1. MnFeNiO4 (Imma), at 5 GPa: DFT-PBEsol net magnetic moment μ 0.1 μB per atom
2. Al2Ga3InN6 (P-4m2, No. 115), -2.25% equibiaxial strain in (110): DFT-PBEsol calculated lowest direct bandgap 1.437 eV
3. ZnW6SiSe6 (P-6, No. 174), under an applied pressure of 9 GPa: DFT-PBE volume per atom 17 Å³/atom
4. Al3In2Sc2N7 (R3m, No. 160), (0001)-plane biaxial strain: +3%, cell clamped out of plane: DFT-PBEsol electron effective mass 0.53 m0
5. ordered CsPbCl1.5I0.5Br (Pmm2, No. 25): DFT-r2SCAN electron effective mass 0.26 m0
6. Hg6S4SeTe (P3m1): DFT-PBEsol (remark: without LO-TO splitting) highest optical phonon frequency at Γ 271 cm-1
7. KBe2BO3F2 (R32), at 5 GPa: PET-OMat-S (machine-learned potential) volume per atom 11 Å³/atom [experiment: KBe2BO3F2 (R32) at ambient pressure: volume 11.78 Å³/atom (diffraction)]
8. SnSi2CGe2 (I-4m2, No. 119), -1.6% equibiaxial strain in (001): DFT-r2SCAN calculated electronic band gap 0.0 eV
9. Al2InPAs2 (Cm, No. 8): PBE0@PBE calculated electronic band gap 2.6 eV
10. FeCrB2 (Pmc21, No. 26): DFT-r2SCAN net magnetic moment μ 1.0 μB per atom
11. Bi2Pt (P31m, No. 157): DFT-r2SCAN volume per atom 27 Å³/atom [experiment: Bi2Pt (Pa-3): volume 25.08 Å³/atom (diffraction)]
12. hexagonal CdH2O2, uniaxial strain ε = +3% along [11-20]: rev-vdW-DF2 harmonic average of the effective mass of holes over crystal directions 1.184 m0, energy relative to the unstrained structure 2.052 meV/atom, σ (uniaxial, tension positive) 2.349 GPa
13. PdRuGe (P4/nmm, No. 129), +3% equibiaxial strain in (001): TPSS calculated electronic band gap 0.0 eV
14. PtHfSe4 (P2/m, No. 10), +0.5% equibiaxial strain in (100): rVV10 energy relative to the unstrained structure 0.400 meV/atom, mean in-plane stress σ∥ (positive = tensile) 0.536 GPa
15. NbTi2N3 (P-3m1, No. 164), -0.5% equibiaxial strain in (0001): revTPSS DOS near EF (about ±0.2 eV) 0.449 states/eV per atom
16. ordered Na0.5Li0.5FeF3 (Amm2, No. 38), uniaxial [001] strain of +2%, laterally clamped: DFT-PBEsol net magnetic moment μ 0.8 μB per atom